Relaxed structures from a DFT study of Ti on C's site in Si2CN4 (Aea2)

They can include metastable forms and reference structures, such as a clean host or a free molecule. Learned potentials proposed many of the starting structures, and made any amorphous part.

A periodic cell (C11N48Si24Ti, charge -1, atomic moments summing to 0.6 μB), relaxed in r2SCAN with forces of up to 0.18 eV/Å left:
84
Lattice="10.9346 0 0 5.4673 -6.963 -7.2743 5.4673 6.963 -7.2743" pbc="T T T"
C 16.359 0.023 -14.33
Ti 10.644 -0.177 -13.047
C 19.473 0.128 -12.177
N 19.814 -1.095 -12.009
N 13.687 -1.151 -11.863
C 13.65 0.063 -11.87
N 18.661 1.03 -11.852
N 13.562 1.264 -11.807
Si 13.152 -4.167 -9.702
Si 7.67 -4.123 -9.704
Si 10.425 -2.858 -9.726
Si 15.883 -2.851 -9.671
Si 11.427 2.847 -9.726
Si 16.908 2.787 -9.71
Si 8.686 4.127 -9.731
Si 14.179 4.118 -9.694
N 10.864 -1.216 -9.561
C 10.929 -0.008 -9.567
N 11.001 1.198 -9.579
N 16.285 -1.236 -9.403
C 16.443 -0.041 -9.448
N 16.603 1.151 -9.424
N 11.636 -3.802 -8.951
N 8.907 -3.159 -8.956
N 14.354 -3.189 -8.95
N 7.48 3.181 -8.951
N 12.936 3.15 -8.957
N 15.655 3.671 -8.961
N 10.204 3.792 -8.953
N 17.087 -3.844 -8.925
Si 11.463 -4.141 -7.272
Si 8.774 -2.765 -7.286
Si 14.177 -2.826 -7.274
Si 7.661 2.842 -7.277
Si 13.088 2.792 -7.278
Si 15.864 4.089 -7.288
Si 10.372 4.17 -7.282
Si 5.989 -4.145 -7.195
N 8.457 -1.124 -7.089
C 13.517 -0.046 -7.068
C 8.314 0.069 -7.076
N 5.365 5.651 -7.091
N 10.962 -5.737 -7.028
N 13.616 -1.246 -7.048
N 13.384 1.15 -7.033
N 8.201 1.266 -7.006
N 10.808 5.783 -7.029
N 15.721 -3.005 -6.562
N 5.648 -5.584 -6.49
N 12.996 -3.863 -6.538
N 7.543 -3.667 -6.532
N 10.288 -3.117 -6.528
N 6.128 3.036 -6.54
N 11.576 3.187 -6.527
N 14.331 3.689 -6.529
N 8.847 3.868 -6.529
Si 13.093 -4.257 -4.858
Si 7.658 -4.076 -4.879
Si 4.878 -2.818 -4.862
Si 6.03 2.74 -4.86
Si 14.257 4.165 -4.883
Si 10.406 -2.779 -4.839
Si 11.459 2.88 -4.839
Si 8.702 4.19 -4.844
N 10.767 -1.143 -4.57
C 10.958 0.049 -4.579
N 5.058 -1.18 -4.467
C 5.435 -0.039 -4.531
N 5.809 1.106 -4.52
N 11.154 1.24 -4.534
N 11.599 -3.783 -4.105
N 6.164 -3.688 -4.097
N 3.404 -3.31 -4.105
N 8.878 -3.125 -4.11
N 7.522 3.182 -4.101
N 12.958 3.321 -4.089
N 4.793 3.67 -4.102
N 10.223 3.833 -4.098
N 2.837 -1.196 -2.27
C 2.738 0.006 -2.298
N 2.666 1.213 -2.304
C 8.198 -0.027 -2.174
N 8.066 1.174 -2.174
N 8.309 -1.226 -2.125

A periodic cell (C11N48Si24Ti, charge -1, atomic moments summing to 0.7 μB), relaxed in r2SCAN with forces of up to 0.20 eV/Å left:
84
Lattice="10.9346 0 0 5.4673 -6.963 -7.2743 5.4673 6.963 -7.2743" pbc="T T T"
C 16.352 0.075 -14.293
N 13.591 -1.003 -12.287
N 19.348 -1.139 -11.966
C 13.63 0.189 -11.97
C 19.172 0.054 -11.939
N 18.989 1.248 -11.85
N 13.669 1.36 -11.7
N 15.644 -2.988 -11.372
Si 7.643 -4.211 -9.744
Si 13.132 -4.111 -9.693
Si 10.368 -2.842 -9.717
Si 11.401 2.845 -9.678
Si 16.91 2.794 -9.712
Si 15.877 -2.819 -9.65
N 16.649 1.134 -9.581
Si 8.644 4.237 -9.636
Si 14.181 4.167 -9.627
N 10.708 -1.185 -9.527
C 10.849 0.015 -9.505
C 16.45 -0.042 -9.448
N 10.988 1.215 -9.433
N 16.26 -1.22 -9.267
N 17.077 -3.839 -8.941
N 11.621 -3.743 -8.933
N 8.882 -3.264 -8.941
N 14.346 -3.161 -8.931
N 7.482 3.138 -8.942
N 12.919 3.189 -8.932
N 15.646 3.629 -8.927
N 10.195 3.854 -8.944
Si 8.746 -2.76 -7.299
N 8.46 -1.105 -7.288
Si 7.651 2.784 -7.259
Si 13.047 2.797 -7.257
Si 10.337 4.216 -7.275
Si 6.089 -4.231 -7.223
Si 11.452 -4.071 -7.25
Si 14.23 -2.834 -7.249
Si 15.876 4.011 -7.247
Ti 6.953 6.463 -7.172
C 8.364 0.078 -7.133
N 11.058 -5.697 -6.978
N 13.939 -1.183 -6.976
C 13.601 -0.026 -7.023
N 13.251 1.131 -7.023
N 5.474 5.526 -7.01
N 10.692 5.847 -6.99
N 6.303 -5.82 -6.901
N 8.312 1.27 -6.945
N 12.964 -3.736 -6.504
N 15.701 -3.293 -6.498
N 10.252 -3.082 -6.504
N 6.098 2.888 -6.517
N 11.542 3.25 -6.518
N 14.319 3.669 -6.518
N 8.8 3.879 -6.54
N 7.508 -3.523 -6.439
Si 4.909 -2.817 -4.852
Si 14.178 4.161 -4.885
Si 8.649 4.281 -4.876
Si 13.123 -4.088 -4.824
Si 7.672 -3.985 -4.812
Si 10.397 -2.702 -4.821
Si 5.986 2.762 -4.815
Si 11.385 2.951 -4.833
N 5.319 -1.183 -4.709
N 10.832 -1.075 -4.603
C 10.891 0.133 -4.59
C 5.529 -0.011 -4.541
N 10.94 1.339 -4.531
N 5.768 1.155 -4.324
N 6.132 -3.745 -4.064
N 11.597 -3.718 -4.093
N 3.375 -3.072 -4.062
N 8.871 -3.006 -4.058
N 7.477 3.302 -4.08
N 12.9 3.302 -4.101
N 4.734 3.733 -4.109
N 2.638 1.114 -2.599
N 8.048 1.218 -2.212
C 8.218 0.024 -2.127
N 8.377 -1.167 -1.998
C 2.444 0.079 -1.909
N 2.656 -1.185 -1.748

A periodic cell (C11N48Si24Ti, charge +1, atomic moments summing to 0.6 μB), relaxed in r2SCAN with forces of up to 0.11 eV/Å left:
84
Lattice="10.9346 0 0 5.4673 -6.963 -7.2743 5.4673 6.963 -7.2743" pbc="T T T"
C 16.449 -0.024 -14.314
N 13.166 1.019 -12.489
C 13.578 -0.084 -12.083
N 19.011 1.168 -11.861
N 13.916 -1.192 -11.811
C 19.114 -0.034 -11.833
N 19.201 -1.239 -11.733
Si 13.171 -4.18 -9.697
Si 10.429 -2.868 -9.703
Si 15.829 -2.722 -9.74
Si 11.469 2.779 -9.709
Si 16.948 2.868 -9.694
Si 14.18 4.085 -9.735
Si 8.774 4.151 -9.714
Si 7.615 -4.142 -9.645
N 16.005 -1.059 -9.568
C 10.946 -0.051 -9.469
C 16.369 0.085 -9.488
N 11.148 1.139 -9.484
N 10.752 -1.239 -9.401
N 16.713 1.234 -9.36
N 11.646 -3.839 -8.959
N 17.105 -3.538 -8.961
N 8.928 -3.286 -8.954
N 14.353 -3.163 -8.951
N 15.693 3.797 -8.959
N 12.973 3.15 -8.944
N 7.507 3.311 -8.94
N 10.256 3.746 -8.944
Si 11.484 -4.17 -7.278
Si 5.896 -3.868 -7.301
Si 8.759 -2.794 -7.311
Si 14.127 -2.729 -7.288
Si 13.181 2.846 -7.262
Si 7.688 2.851 -7.293
Si 10.446 4.117 -7.269
Si 15.907 4.195 -7.281
N 8.437 -1.15 -7.151
Ti 6.684 -6.609 -7.086
N 5.406 -5.485 -7.114
N 13.541 -1.152 -7.117
C 8.271 0.043 -7.14
C 13.606 0.052 -7.064
N 8.117 1.238 -7.085
N 11.1 -5.789 -6.974
N 13.661 1.255 -6.954
N 5.7 5.738 -7.041
N 10.83 5.743 -7.044
N 7.46 -3.656 -6.562
N 12.997 -3.797 -6.529
N 10.245 -3.209 -6.539
N 15.678 -2.869 -6.523
N 11.647 3.139 -6.507
N 6.17 3.165 -6.536
N 8.901 3.828 -6.533
N 14.365 3.889 -6.527
Si 7.598 -4.177 -4.938
Si 13.158 -4.17 -4.857
Si 10.381 -2.897 -4.858
Si 6.012 2.821 -4.857
Si 4.933 -2.747 -4.82
Si 11.49 2.739 -4.836
Si 8.771 4.088 -4.849
Si 14.199 4.133 -4.819
N 10.597 -1.245 -4.552
C 10.85 -0.066 -4.597
N 11.088 1.119 -4.578
N 5.636 1.2 -4.596
C 5.494 0.009 -4.512
N 5.351 -1.181 -4.352
N 6.128 -3.819 -4.125
N 11.642 -3.8 -4.107
N 8.892 -3.409 -4.107
N 3.419 -3.162 -4.104
N 13.029 3.04 -4.079
N 7.531 3.173 -4.104
N 4.801 3.79 -4.109
N 10.278 3.756 -4.114
N 8.306 -1.243 -2.339
N 3.061 -1.096 -2.259
C 8.209 -0.042 -2.287
N 8.1 1.158 -2.201
C 2.648 0.006 -2.078
N 2.171 1.112 -1.739

A periodic cell (C11N48Si24Ti, charge +1, atomic moments summing to 0.7 μB), relaxed in r2SCAN with forces of up to 0.35 eV/Å left:
84
Lattice="10.9346 0 0 5.4673 -6.963 -7.2743 5.4673 6.963 -7.2743" pbc="T T T"
C 16.344 0.06 -14.26
N 19.322 -1.157 -11.964
C 19.195 0.041 -11.944
N 19.071 1.24 -11.87
N 13.798 -1.201 -11.783
C 13.647 -0.004 -11.782
N 13.504 1.196 -11.704
Si 7.721 -4.094 -9.737
Si 13.094 -4.141 -9.669
Si 15.875 -2.885 -9.706
Si 10.403 -2.72 -9.689
Si 16.959 2.714 -9.695
Si 11.412 2.946 -9.66
Si 8.626 4.193 -9.66
Si 14.267 4.192 -9.646
N 10.706 -1.067 -9.457
N 16.222 -1.272 -9.4
C 16.414 -0.087 -9.445
C 10.882 0.129 -9.417
N 16.603 1.101 -9.428
N 11.049 1.324 -9.316
N 17.14 -3.813 -8.972
N 11.617 -3.687 -8.919
N 14.388 -3.294 -8.928
N 8.901 -3.155 -8.925
N 7.517 3.106 -8.915
N 12.936 3.374 -8.924
N 15.761 3.696 -8.921
N 10.187 3.968 -8.938
N 16.569 -5.923 -7.704
Si 5.998 -4.282 -7.308
Si 11.441 -4.081 -7.25
Si 14.227 -2.857 -7.267
Si 13.096 2.816 -7.291
Si 8.675 -2.865 -7.233
N 13.407 1.156 -7.188
Si 7.699 2.711 -7.236
Si 15.916 3.922 -7.191
Si 10.347 4.216 -7.232
N 13.95 -1.197 -7.075
C 13.678 -0.021 -7.149
N 11.063 -5.714 -7.034
C 8.228 -0.072 -7.002
N 8.27 1.134 -7.023
N 5.522 5.516 -6.974
N 8.193 -1.276 -6.916
N 10.687 5.834 -6.885
N 7.502 -3.919 -6.494
N 12.956 -3.737 -6.503
N 15.71 -3.334 -6.501
N 10.214 -3.133 -6.486
N 6.146 2.874 -6.48
N 11.591 3.218 -6.538
N 14.364 3.672 -6.502
N 8.833 3.795 -6.506
Si 4.91 -2.832 -4.854
Si 11.469 2.842 -4.866
Si 14.224 4.172 -4.866
Si 7.653 -4.155 -4.785
Si 13.132 -4.121 -4.836
Si 10.402 -2.805 -4.811
Si 5.98 2.735 -4.771
Si 8.697 4.14 -4.826
N 5.31 -1.199 -4.712
C 11.004 -0.006 -4.588
N 11.175 1.184 -4.612
C 5.439 -0.016 -4.54
N 10.858 -1.204 -4.443
N 5.563 1.165 -4.303
N 6.126 -3.762 -4.07
N 11.6 -3.827 -4.084
N 3.374 -3.096 -4.07
N 8.864 -3.109 -4.06
N 7.508 3.134 -4.07
N 12.977 3.239 -4.115
N 10.224 3.748 -4.103
N 4.794 3.812 -4.086
N 2.727 1.202 -2.334
C 2.609 0.019 -2.229
C 8.395 0.052 -2.086
N 7.874 1.12 -2.127
N 2.364 -1.192 -2.048
N 9.006 -1.034 -1.985
Ti 11.091 -0.636 -1.201

A periodic cell (C11N48Si24Ti), relaxed in r2SCAN with forces of up to 0.14 eV/Å left:
84
Lattice="10.9346 0 0 5.4673 -6.963 -7.2743 5.4673 6.963 -7.2743" pbc="T T T"
C 16.434 -0.026 -14.31
N 13.141 1.013 -12.467
C 13.561 -0.087 -12.077
N 18.967 1.141 -11.86
N 13.933 -1.181 -11.778
C 19.101 -0.056 -11.824
N 19.209 -1.258 -11.708
Si 13.166 -4.182 -9.685
Si 10.418 -2.879 -9.699
Si 15.828 -2.74 -9.718
Si 11.467 2.781 -9.694
Si 16.94 2.864 -9.677
Si 8.758 4.139 -9.7
Si 14.189 4.079 -9.718
Si 7.602 -4.161 -9.631
N 16.007 -1.078 -9.53
C 10.937 -0.053 -9.468
C 16.362 0.07 -9.478
N 11.146 1.137 -9.466
N 10.737 -1.241 -9.417
N 16.701 1.222 -9.377
N 11.642 -3.831 -8.943
N 17.101 -3.553 -8.943
N 8.923 -3.304 -8.943
N 14.345 -3.168 -8.937
N 12.969 3.155 -8.929
N 7.504 3.282 -8.923
N 10.248 3.744 -8.93
N 15.693 3.786 -8.943
Si 11.481 -4.168 -7.266
Si 5.868 -3.922 -7.275
Si 8.744 -2.806 -7.301
Si 14.131 -2.735 -7.272
Si 7.67 2.838 -7.265
Si 10.428 4.113 -7.253
Si 15.961 4.233 -7.259
N 8.451 -1.153 -7.175
Si 13.187 2.856 -7.246
Ti 6.565 -6.628 -7.086
N 16.2 -5.462 -7.066
N 13.512 -1.162 -7.117
C 8.308 0.042 -7.144
C 13.576 0.043 -7.06
N 8.194 1.241 -7.073
N 5.79 5.706 -7.079
N 11.088 -5.79 -6.981
N 10.817 5.741 -7.03
N 13.621 1.245 -6.948
N 12.992 -3.8 -6.514
N 7.45 -3.645 -6.545
N 10.238 -3.216 -6.527
N 15.683 -2.833 -6.514
N 6.136 3.054 -6.527
N 11.645 3.148 -6.494
N 8.888 3.827 -6.513
N 14.382 3.875 -6.517
Si 7.588 -4.189 -4.934
Si 13.15 -4.187 -4.846
Si 10.372 -2.907 -4.844
Si 4.923 -2.76 -4.811
Si 11.483 2.741 -4.826
Si 6.011 2.787 -4.848
Si 8.761 4.104 -4.832
Si 14.202 4.115 -4.819
C 10.835 -0.069 -4.598
N 11.068 1.117 -4.59
N 10.588 -1.25 -4.548
N 5.672 1.174 -4.472
C 5.493 -0.013 -4.432
N 5.316 -1.201 -4.3
N 6.127 -3.816 -4.106
N 11.637 -3.801 -4.093
N 8.887 -3.422 -4.093
N 3.416 -3.198 -4.088
N 13.022 3.032 -4.069
N 7.527 3.176 -4.09
N 4.797 3.761 -4.1
N 10.272 3.753 -4.098
N 8.301 -1.247 -2.355
N 3.021 -1.116 -2.279
C 8.202 -0.046 -2.281
N 8.08 1.152 -2.188
C 2.614 -0.013 -2.077
N 2.153 1.099 -1.749

A periodic cell (C11N48Si24Ti, charge +2), relaxed in HSE06 with forces of up to 0.12 eV/Å left:
84
Lattice="10.9346 0 0 5.4673 -6.963 -7.2743 5.4673 6.963 -7.2743" pbc="T T T"
C 16.325 0.082 -14.301
N 13.612 -1.068 -12.281
N 19.345 -1.095 -11.977
C 13.618 0.101 -11.869
C 19.179 0.093 -11.943
N 19.024 1.282 -11.87
N 13.58 1.253 -11.605
Si 7.647 -4.128 -9.769
Si 13.117 -4.115 -9.69
Si 15.879 -2.85 -9.674
Si 10.363 -2.797 -9.697
Si 11.397 2.836 -9.666
Si 16.892 2.769 -9.729
Si 8.661 4.187 -9.666
Si 14.153 4.186 -9.664
N 10.664 -1.151 -9.466
C 16.464 -0.065 -9.458
N 16.562 1.13 -9.489
N 16.371 -1.262 -9.382
C 10.821 0.039 -9.439
N 10.972 1.23 -9.367
N 17.062 -3.942 -8.956
N 7.472 3.149 -8.96
N 15.658 3.706 -8.958
N 10.197 3.878 -8.955
N 11.606 -3.733 -8.944
N 8.858 -3.237 -8.934
N 14.353 -3.167 -8.946
N 12.922 3.198 -8.946
Si 6.053 -4.358 -7.269
Si 11.464 -4.07 -7.264
Si 8.703 -2.852 -7.264
Si 14.244 -2.827 -7.266
Si 7.654 2.745 -7.299
Si 13.064 2.798 -7.277
Si 15.805 4.015 -7.3
Si 10.341 4.23 -7.283
N 6.442 -6.124 -7.074
N 11.162 -5.729 -7.011
N 8.251 -1.241 -7.015
N 14.08 -1.153 -6.998
C 8.15 -0.049 -7.027
C 13.723 -0.003 -7.025
N 8.06 1.152 -6.992
N 13.378 1.152 -7.009
N 10.474 5.897 -6.99
Ti 7.331 6.242 -7.008
N 5.766 5.449 -6.887
N 8.773 3.865 -6.566
N 7.527 -3.875 -6.477
N 12.956 -3.681 -6.51
N 15.705 -3.441 -6.511
N 10.218 -3.147 -6.51
N 6.124 3.098 -6.522
N 11.558 3.269 -6.541
N 14.306 3.77 -6.536
Si 4.926 -2.852 -4.875
Si 11.396 2.903 -4.869
Si 8.661 4.192 -4.861
Si 14.166 4.217 -4.873
Si 7.661 -4.078 -4.763
Si 13.118 -4.067 -4.842
Si 10.386 -2.736 -4.839
N 5.388 -1.22 -4.798
Si 5.946 2.799 -4.805
C 5.507 -0.031 -4.703
N 10.796 -1.111 -4.617
C 10.906 0.085 -4.634
N 5.637 1.16 -4.571
N 11.023 1.28 -4.596
N 6.118 -3.799 -4.07
N 11.588 -3.744 -4.102
N 8.854 -3.064 -4.084
N 3.379 -3.041 -4.082
N 7.455 3.26 -4.087
N 12.901 3.307 -4.12
N 4.72 3.777 -4.096
N 10.175 3.883 -4.11
N 2.664 1.157 -2.526
C 2.679 0.017 -2.227
N 8.013 1.21 -2.222
C 8.206 0.03 -2.147
N 8.405 -1.151 -2.019
N 2.666 -1.153 -1.787

A periodic cell (C11N48Si24Ti, charge +1, net moment 1 μB), relaxed in HSE06 with forces of up to 0.44 eV/Å left:
84
Lattice="10.9346 0 0 5.4673 -6.963 -7.2743 5.4673 6.963 -7.2743" pbc="T T T"
C 16.35 0.067 -14.297
N 13.545 -1.07 -12.297
N 19.36 -1.113 -11.985
C 19.186 0.074 -11.951
C 13.594 0.107 -11.923
N 19.018 1.263 -11.873
N 13.592 1.266 -11.676
Si 7.646 -4.113 -9.762
Si 13.126 -4.127 -9.694
Si 10.378 -2.814 -9.713
Si 15.87 -2.836 -9.684
Si 11.399 2.837 -9.67
Si 16.896 2.776 -9.725
Si 8.648 4.185 -9.654
Si 14.171 4.169 -9.645
N 10.693 -1.163 -9.499
C 16.456 -0.056 -9.475
C 10.842 0.028 -9.467
N 16.585 1.131 -9.53
N 16.334 -1.247 -9.378
N 10.988 1.219 -9.393
N 17.072 -3.879 -8.958
N 10.191 3.869 -8.955
N 11.616 -3.744 -8.944
N 8.876 -3.236 -8.941
N 14.352 -3.167 -8.948
N 7.466 3.148 -8.946
N 12.918 3.196 -8.941
N 15.655 3.662 -8.941
Si 6.064 -4.282 -7.26
Si 11.472 -4.082 -7.263
Si 8.731 -2.829 -7.271
Si 14.24 -2.824 -7.268
Si 7.644 2.729 -7.279
Si 13.059 2.796 -7.272
Si 15.857 3.959 -7.264
Si 10.33 4.217 -7.279
N 6.339 -5.979 -7.056
N 8.326 -1.209 -7.065
C 8.272 -0.016 -7.066
N 11.166 -5.735 -7.006
N 14.043 -1.157 -7.001
C 13.682 -0.01 -7.031
N 13.325 1.139 -7.017
N 8.238 1.184 -7.021
N 5.625 5.48 -6.994
N 10.55 5.872 -6.99
Ti 7.095 6.289 -7.036
N 8.768 3.863 -6.566
N 7.534 -3.773 -6.473
N 12.966 -3.697 -6.507
N 15.704 -3.38 -6.507
N 10.239 -3.145 -6.506
N 6.101 2.91 -6.523
N 11.551 3.26 -6.536
N 14.317 3.72 -6.529
Si 4.923 -2.847 -4.861
Si 11.389 2.914 -4.862
Si 8.637 4.208 -4.877
Si 14.182 4.193 -4.884
Si 7.668 -4.054 -4.785
Si 13.123 -4.081 -4.838
Si 10.392 -2.735 -4.834
Si 5.957 2.744 -4.814
N 5.367 -1.221 -4.738
N 10.798 -1.104 -4.616
C 5.509 -0.041 -4.589
C 10.903 0.093 -4.62
N 11.017 1.289 -4.571
N 5.658 1.135 -4.388
N 6.125 -3.793 -4.071
N 11.598 -3.736 -4.099
N 3.378 -3.059 -4.072
N 8.867 -3.066 -4.07
N 7.46 3.245 -4.09
N 12.901 3.309 -4.119
N 4.734 3.752 -4.108
N 10.163 3.904 -4.12
N 2.641 1.166 -2.497
C 2.661 0.019 -2.215
N 8.045 1.205 -2.206
C 8.225 0.021 -2.139
N 8.406 -1.163 -2.026
N 2.641 -1.156 -1.798

A periodic cell (C11N48Si24Ti), relaxed in HSE06 with forces of up to 0.13 eV/Å left:
84
Lattice="10.9346 0 0 5.4673 -6.963 -7.2743 5.4673 6.963 -7.2743" pbc="T T T"
C 16.363 0.026 -14.313
N 19.665 -1.005 -12.476
C 19.243 0.088 -12.086
N 13.838 -1.137 -11.871
C 13.699 0.054 -11.833
N 18.87 1.175 -11.793
N 13.586 1.249 -11.724
Si 7.683 -4.082 -9.716
Si 13.113 -4.139 -9.695
Si 15.867 -2.861 -9.674
Si 10.401 -2.78 -9.692
Si 16.975 2.74 -9.716
Si 11.449 2.877 -9.696
Si 8.702 4.184 -9.68
Si 14.265 4.163 -9.621
N 10.713 -1.13 -9.477
C 16.447 -0.069 -9.484
C 10.926 0.053 -9.472
N 16.801 1.073 -9.539
N 16.108 -1.214 -9.391
N 11.13 1.233 -9.425
N 17.115 -3.78 -8.94
N 11.623 -3.739 -8.926
N 14.368 -3.282 -8.919
N 8.903 -3.161 -8.923
N 7.52 3.173 -8.932
N 12.943 3.304 -8.937
N 15.699 3.545 -8.938
N 10.224 3.825 -8.938
Si 5.909 -4.232 -7.256
Si 11.437 -4.115 -7.251
Si 14.197 -2.835 -7.261
Si 7.738 2.735 -7.269
Si 13.128 2.804 -7.297
Si 16 3.919 -7.273
Si 10.39 4.168 -7.262
Si 8.679 -2.855 -7.241
N 13.421 1.149 -7.18
N 16.106 -5.712 -7.075
N 13.688 -1.23 -7.076
C 8.284 -0.044 -7.062
C 13.568 -0.039 -7.144
N 8.339 1.154 -7.123
N 5.654 5.458 -7.07
Ti 15.341 6.635 -7.082
N 11.048 -5.747 -7.036
N 8.245 -1.24 -6.954
N 10.769 5.798 -6.992
N 7.485 -3.868 -6.51
N 12.973 -3.815 -6.507
N 10.221 -3.154 -6.489
N 15.728 -3.062 -6.523
N 6.191 2.841 -6.508
N 11.635 3.22 -6.523
N 14.422 3.637 -6.538
N 8.882 3.792 -6.507
Si 14.281 4.192 -4.934
Si 7.668 -4.114 -4.815
Si 13.109 -4.101 -4.829
Si 4.924 -2.788 -4.846
Si 10.384 -2.74 -4.822
Si 6.012 2.76 -4.807
Si 11.498 2.905 -4.841
Si 8.721 4.186 -4.842
N 10.787 -1.108 -4.601
C 11.025 0.07 -4.603
N 11.275 1.244 -4.556
N 5.267 -1.17 -4.489
C 5.449 0.01 -4.441
N 5.631 1.191 -4.313
N 6.141 -3.755 -4.094
N 11.6 -3.745 -4.094
N 3.411 -3.178 -4.084
N 8.85 -3.035 -4.059
N 7.516 3.202 -4.081
N 12.982 3.424 -4.09
N 4.805 3.812 -4.104
N 10.231 3.796 -4.09
N 2.626 1.239 -2.359
C 2.731 0.046 -2.28
N 7.915 1.109 -2.278
N 2.858 -1.146 -2.19
C 8.321 0.014 -2.073
N 8.782 -1.091 -1.743

A periodic cell (C11N48Si24Ti, charge -1, net moment 1 μB), relaxed in HSE06 with forces of up to 0.22 eV/Å left:
84
Lattice="10.9346 0 0 5.4673 -6.963 -7.2743 5.4673 6.963 -7.2743" pbc="T T T"
C 16.356 0.03 -14.306
N 19.62 -1.022 -12.494
C 19.226 0.076 -12.103
N 13.834 -1.147 -11.843
C 13.686 0.045 -11.837
N 13.568 1.241 -11.757
N 18.872 1.168 -11.796
Si 13.131 -4.256 -9.688
Si 7.685 -4.072 -9.712
Si 15.855 -2.877 -9.673
Si 10.422 -2.788 -9.693
Si 16.959 2.738 -9.716
Si 11.449 2.884 -9.699
Si 8.694 4.183 -9.685
N 16.802 1.062 -9.558
Si 14.254 4.218 -9.614
N 10.731 -1.133 -9.466
C 16.444 -0.078 -9.495
C 10.925 0.053 -9.481
N 16.103 -1.223 -9.396
N 11.108 1.238 -9.449
N 11.629 -3.76 -8.931
N 17.119 -3.773 -8.936
N 14.364 -3.301 -8.927
N 8.912 -3.152 -8.927
N 7.511 3.175 -8.938
N 12.938 3.299 -8.944
N 15.682 3.529 -8.945
N 10.214 3.825 -8.938
Si 11.443 -4.119 -7.259
Si 14.196 -2.848 -7.277
Si 7.725 2.754 -7.269
Si 13.116 2.798 -7.307
Si 15.98 3.937 -7.285
Si 10.383 4.171 -7.261
Si 5.918 -4.22 -7.245
Si 8.694 -2.84 -7.245
C 13.536 -0.054 -7.168
N 13.362 1.13 -7.211
Ti 15.301 6.689 -7.163
N 13.674 -1.243 -7.096
C 8.299 -0.024 -7.074
N 8.344 1.174 -7.138
N 11.029 -5.743 -7.007
N 16.165 -5.696 -7.012
N 8.273 -1.219 -6.968
N 5.613 5.464 -7.05
N 10.755 5.802 -6.994
N 7.496 -3.835 -6.511
N 12.977 -3.822 -6.509
N 10.233 -3.144 -6.495
N 15.729 -3.036 -6.531
N 6.183 2.849 -6.518
N 11.626 3.222 -6.521
N 14.419 3.583 -6.528
N 8.874 3.802 -6.503
Si 4.922 -2.78 -4.851
Si 14.28 4.184 -4.946
Si 7.669 -4.106 -4.818
Si 13.112 -4.113 -4.833
Si 10.382 -2.748 -4.82
Si 6.006 2.766 -4.817
Si 11.499 2.901 -4.839
Si 8.701 4.17 -4.827
N 10.793 -1.115 -4.598
C 11.03 0.063 -4.603
N 11.294 1.235 -4.569
N 5.259 -1.17 -4.469
C 5.411 0.017 -4.454
N 5.538 1.206 -4.368
N 11.603 -3.753 -4.097
N 6.139 -3.747 -4.098
N 3.41 -3.181 -4.087
N 8.854 -3.047 -4.064
N 7.508 3.176 -4.077
N 12.983 3.421 -4.088
N 4.805 3.826 -4.106
N 10.226 3.785 -4.092
N 7.877 1.026 -2.364
C 2.73 0.051 -2.282
N 2.632 1.245 -2.349
N 2.847 -1.143 -2.205
N 8.797 -1.123 -1.679
C 8.454 0.118 -1.713

A periodic cell (C11N48Si24Ti, charge -2), relaxed in HSE06 with forces of up to 0.25 eV/Å left:
84
Lattice="10.9346 0 0 5.4673 -6.963 -7.2743 5.4673 6.963 -7.2743" pbc="T T T"
C 16.362 0.019 -14.339
Ti 10.464 -0.132 -13.176
C 19.531 0.195 -12.346
N 19.823 -1.067 -11.985
C 13.693 0.065 -11.87
N 13.774 -1.139 -11.843
N 18.643 0.976 -11.819
N 13.591 1.258 -11.831
Si 13.151 -4.174 -9.699
Si 7.678 -4.117 -9.694
Si 15.891 -2.866 -9.656
Si 10.426 -2.847 -9.718
Si 11.418 2.838 -9.716
Si 16.901 2.767 -9.702
Si 8.678 4.124 -9.731
Si 14.166 4.099 -9.698
N 11.011 1.187 -9.562
N 10.877 -1.212 -9.516
C 10.935 -0.012 -9.546
N 16.277 -1.241 -9.411
C 16.449 -0.054 -9.434
N 16.607 1.13 -9.38
N 15.63 3.632 -8.961
N 11.64 -3.8 -8.945
N 17.096 -3.848 -8.909
N 8.917 -3.162 -8.941
N 14.361 -3.214 -8.94
N 7.465 3.2 -8.94
N 12.92 3.155 -8.941
N 10.19 3.778 -8.942
Si 11.467 -4.143 -7.267
Si 14.173 -2.85 -7.264
Si 8.792 -2.738 -7.28
Si 13.088 2.788 -7.263
Si 7.648 2.873 -7.266
Si 15.822 4.12 -7.297
Si 10.375 4.166 -7.274
Si 6.015 -4.149 -7.17
N 16.163 5.708 -7.219
N 10.959 -5.748 -7.053
N 13.64 -1.25 -7.067
N 8.544 -1.075 -7.122
C 13.509 -0.06 -7.082
C 8.337 0.102 -7.082
N 13.349 1.127 -7.057
N 8.16 1.283 -6.996
N 10.812 5.785 -7.046
N 15.714 -3.031 -6.552
N 12.989 -3.868 -6.526
N 7.545 -3.59 -6.514
N 10.293 -3.124 -6.515
N 6.125 3.107 -6.528
N 11.574 3.183 -6.513
N 14.324 3.664 -6.499
N 8.853 3.874 -6.513
N 5.787 -5.58 -6.434
Si 7.64 -4.092 -4.886
Si 4.866 -2.829 -4.855
Si 6.016 2.763 -4.859
Si 14.254 4.238 -4.863
Si 13.095 -4.332 -4.847
Si 10.411 -2.802 -4.821
Si 11.476 2.866 -4.823
Si 8.716 4.191 -4.825
N 10.772 -1.155 -4.562
C 5.426 -0.033 -4.563
C 10.971 0.029 -4.574
N 5.797 1.108 -4.572
N 5.056 -1.171 -4.5
N 11.173 1.214 -4.547
N 11.601 -3.8 -4.092
N 6.16 -3.679 -4.079
N 3.393 -3.318 -4.099
N 8.875 -3.146 -4.109
N 7.516 3.192 -4.095
N 12.962 3.318 -4.074
N 4.787 3.674 -4.084
N 10.226 3.797 -4.079
N 2.852 -1.188 -2.272
C 2.741 0.008 -2.286
N 2.662 1.208 -2.287
N 8.298 -1.229 -2.177
C 8.189 -0.038 -2.201
N 8.055 1.157 -2.198
